HSE06 run on ordered CdS0.6Te0.4 [Imm2] finished: unit-cell parameter a = 4.348 Å, unit-cell parameter b = 21.89 Å, c-axis length = 6.107 Å, ρ = 5.219 g/cc, average nearest-neighbor distance ⟨d_NN⟩ = 2.606 Å, average bond length from S to its 4 closest atoms = 2.577 Å
r²SCAN run on Cd5ZnO6 [C2/m], H substituting for O (site 1 of 2), 1 in 18 finished: unit-cell parameter a = 5.708 Å, unit-cell parameter b = 9.862 Å, c-axis length = 5.701 Å, average distance from the impurity site to the 6 nearest atoms = 2.380 Å, relative change in volume per atom = 0.788 %
r²SCAN run on L12 NbRu3, Al_Nb, substituted fraction x = 1/8 finished: unit-cell parameter a = 3.863 Å, average distance from the impurity site to the 12 nearest atoms = 2.693 Å, relative change in volume per atom = -0.635 %
r²SCAN run on MgLaCu [P-62m] (remark: doubtful: the k-mesh, or the interpolation on it, may be too coarse) finished: unit-cell parameter a = 7.837 Å, c-axis length = 4.037 Å [experimental value: a = 7.732, c = 4.179 Å]
r²SCAN+rVV10 run on 4Hc-tantalum diselenide, Si_Se (site 2 of 4), 3.12% Si substitution finished: unit-cell parameter a = 3.473 Å, c-axis length = 25.64 Å, average distance from the impurity site to the 3 nearest atoms = 2.506 Å, relative change in volume per atom = 0.689 %
r²SCAN run on MoAl5 [R-3c] finished: unit-cell parameter a = 4.904 Å, c-axis length = 26.20 Å [experimental value: a = 4.951, c = 26.23 Å (diffraction)]
HSE06 run on Ba2SrPbSe4 [P2/m] finished: unit-cell parameter a = 7.863 Å, unit-cell parameter b = 4.547 Å, c-axis length = 7.884 Å
r²SCAN run on Ta2Nb4CN5 [C2/m] finished: unit-cell parameter a = 12.23 Å, unit-cell parameter b = 2.987 Å, c-axis length = 7.584 Å, ρ = 10.54 g/cc, average nearest-neighbor distance ⟨d_NN⟩ = 2.202 Å, angle β between the conventional lattice vectors a and c = 112.0 deg
r²SCAN run on Al2B5N7 [C2], Sn_Al, substituted fraction x = 1/6 finished: unit-cell parameter a = 8.705 Å, unit-cell parameter b = 3.878 Å, c-axis length = 6.068 Å, average distance from the impurity site to the 4 nearest atoms = 1.967 Å, relative change in volume per atom = 2.566 %
PBEsol run on ZnTe [Pmmn], Ga substituting for Zn (site 1 of 2), 1 in 12 finished: unit-cell parameter a = 4.293 Å, unit-cell parameter b = 13.37 Å, c-axis length = 6.423 Å, average distance from the impurity site to the 4 nearest atoms = 2.737 Å, relative change in volume per atom = 0.725 %
PBEsol run on GdPt2Ge2 [P4/nmm] finished: unit-cell parameter a = 4.265 Å, c-axis length = 10.05 Å, ρ = 12.58 g/cc, average nearest-neighbor distance ⟨d_NN⟩ = 2.614 Å, minimum nearest-neighbour distance = 2.412 Å
r²SCAN run on HfTa2N [P4/nmm], Sn_Hf, substituted fraction x = 1/8 finished: unit-cell parameter a = 3.333 Å, c-axis length = 10.98 Å, average distance from the impurity site to the 5 nearest atoms = 2.483 Å, relative change in volume per atom = 0.923 %
r²SCAN run on YScIrZn [F-43m] finished: unit-cell parameter a = 6.747 Å, ρ = 8.466 g/cc, average nearest-neighbor distance ⟨d_NN⟩ = 2.922 Å, minimum nearest-neighbour distance = 2.922 Å
r²SCAN run on ordered In0.8Ga0.2P0.4Sb0.6 [P1], Zn_In (site 1 of 4), substituted fraction x = 1/16 finished: unit-cell parameter a = 4.339 Å, unit-cell parameter b = 6.181 Å, c-axis length = 11.60 Å, average distance from the impurity site to the 4 nearest atoms = 2.498 Å, relative change in volume per atom = -1.501 %
PBEsol run on Mn5Fe3 [Cmmm], Al substituting for Fe (next to 4 Fe and 8 Mn), 1 in 12 (remark: doubtful) finished: unit-cell parameter a = 7.018 Å, unit-cell parameter b = 6.929 Å, c-axis length = 3.485 Å, average distance from the impurity site to the 12 nearest atoms = 2.531 Å, relative change in volume per atom = 1.655 %
r²SCAN run on In4NP3 [Pmm2], S substituting for N, 1 in 4 finished: unit-cell parameter a = 4.086 Å, unit-cell parameter b = 8.146 Å, c-axis length = 5.683 Å, average distance from the impurity site to the 4 nearest atoms = 2.647 Å, relative change in volume per atom = 3.623 %
r²SCAN run on Y2RuNiGa4 [Amm2] finished: unit-cell parameter a = 6.868 Å, unit-cell parameter b = 4.105 Å, c-axis length = 10.08 Å
PBEsol run on ordered Ga1.5Al0.5NAs [P3m1], Te_As (next to 4 Ga), 12.5% Te substitution finished: unit-cell parameter a = 3.578 Å, c-axis length = 12.10 Å, average distance from the impurity site to the 4 nearest atoms = 2.572 Å, relative change in volume per atom = 2.622 %
r²SCAN run on Cd4Zn2SeTe5 [P1], Al_Cd (site 3 of 4), substituted fraction x = 1/8 finished: unit-cell parameter a = 4.470 Å, unit-cell parameter b = 7.313 Å, c-axis length = 11.88 Å, average distance from the impurity site to the 4 nearest atoms = 2.720 Å, relative change in volume per atom = -0.090 %
HSE06 run on ordered Cd0.6Zn0.4S [C2] finished: unit-cell parameter a = 12.67 Å, unit-cell parameter b = 5.706 Å, c-axis length = 8.966 Å, ρ = 4.517 g/cc, average nearest-neighbor distance ⟨d_NN⟩ = 2.412 Å, angle β between the conventional lattice vectors a and c = 134.5 deg
PBEsol run on Cs2UO4 [I4/mmm], Nb substituting for U, 1 in 5 finished: unit-cell parameter a = 4.310 Å, c-axis length = 14.89 Å, average distance from the impurity site to the 2 nearest atoms = 1.932 Å, relative change in volume per atom = -2.361 %
r²SCAN run on ordered Cd0.2Zn0.8Se0.4Te0.6 [Cm], Sb_Te (site 1 of 3), 8.33% Sb substitution finished: unit-cell parameter a = 22.12 Å, unit-cell parameter b = 4.240 Å, c-axis length = 6.052 Å, average distance from the impurity site to the 4 nearest atoms = 2.578 Å, relative change in volume per atom = -0.210 %
r²SCAN run on Ti6NbBi [Amm2], Ag_Bi, substituted fraction x = 1/4 finished: unit-cell parameter a = 4.495 Å, unit-cell parameter b = 6.726 Å, c-axis length = 9.437 Å, average distance from the impurity site to the 14 nearest atoms = 3.046 Å, relative change in volume per atom = -1.351 %
r²SCAN run on LaCu2Al3 [P6/mmm] finished: unit-cell parameter a = 5.456 Å, c-axis length = 4.097 Å